Simulation summary

NbVN$_{2}$ (Pmm2) by SevenNet-l3i5 (machine-learned potential) → volume 10.0 Å³ per atom
ScAlN$_{2}$ (R$\bar{3}$m) by SevenNet-l3i5 (machine-learned potential) → volume 9.9 Å³ per atom
GeSnO$_{4}$ (P$\bar{4}$m2) by GW (G0W0@PBE) → calculated smallest direct gap 1.730 eV
Li2CaSiO4 (I-42m) by PBE → mean electron effective mass 0.50 electron masses
Cs$_{4}$GaVAs$_{4}$ (I222), -1.2% (010) biaxial strain by PBEsol → density of states within about 0.2 eV of the Fermi level 0.199 states/eV per atom, largest spin moment on one atom 0.069 μB, energy relative to the unstrained cell 1.228 meV/atom, mean in-plane stress, positive in tension -0.482 GPa
Ta6PdNi6Ga16 (Fm-3m) by PBE → largest spin moment on one atom 0.000 μB
CdMgS$_{2}$ (Cm) by PBE (remark: doubtful: it includes the strain energy of another functional's geometry) → formation energy -1.04 eV per atom
Zr$_{3}$TiO$_{8}$ (P$\bar{4}$m2) by PBE → calculated band gap 2.32 eV
zinc silicon nitride (P3m1), -0.75% (0001) biaxial strain by PBE → calculated smallest direct gap 0.833 eV
GaAuH$_{2}$O$_{4}$ (Pm) by PBE → density 7.357 g/cm³, mean distance to the nearest neighbour 1.395 Å, lattice constant a 4.519 Å, lattice constant b 3.297 Å, lattice constant c 5.048 Å, β of the conventional cell 93.15 °
ZrTiSi$_{4}$ (Pmmn), +1% (010) biaxial strain by PBE → volume 15.9 Å³ per atom
ZrTiSn$_{2}$S$_{8}$, 2D slab, +1.5% equibiaxial in-plane strain by PBEsol → mean distance to the nearest neighbour 2.469 Å, height between the outermost atoms 2.884 Å, shortest distance from Ti to its first shell of neighbours 2.374 Å, longest distance from Ti to its first shell of neighbours 2.575 Å
HgSnSeTe (R3m) by SevenNet-l3i5 (machine-learned potential) → formation energy -0.20 eV per atom
TaSbSe5 (Cmcm) by r2SCAN → calculated band gap 0.00 eV
Mg$_{8}$Ni$_{4}$C (Fd$\bar{3}$m) by PBE → volume 16.1 Å³ per atom
InGaTe2, sheet by HSE03 → calculated band gap 1.96 eV
alpha-gallium oxide, uniaxial strain ∥ [0001]: +2% by PBEsol → mean transverse strain -0.452 %
La4O3S3 (P2/m), at 6 GPa by PBEsol+D3(BJ) (remark: doubtful) → hole mass (harmonic mean over directions) 0.601 m_e
GeFe2O4 (Fd-3m), +1.5% biaxial strain in the (111) plane, other dimensions held by PBEsol → mean distance to the nearest neighbour 1.892 Å, shortest distance from O to its first shell of neighbours 1.802 Å, longest distance from O to its first shell of neighbours 1.802 Å
Mn2Cu3 (C2/m) by MACE-MPA-0 (machine-learned potential) → volume 12.8 Å³ per atom
ilmenite-type MgGeO3 (R-3) by SevenNet-0 (machine-learned potential) → volume 10.1 Å³ per atom [measured: volume 9.67 Å³/atom (diffraction)]
RuPtNi2Al8 (C2) by r2SCAN (remark: doubtful: it includes the strain energy of another functional's geometry) → formation energy -0.52 eV per atom
W3MoTeSe7 (Pm), -3% biaxial strain in the (001) plane by PBE+D3(BJ) → volume 20.3 Å³ per atom
magnesium chloride, 2D slab, lattice parameters set to MgBr$_{2}$ values by PBEsol (remark: without LO-TO splitting) → highest zone-center phonon frequency 350 cm⁻¹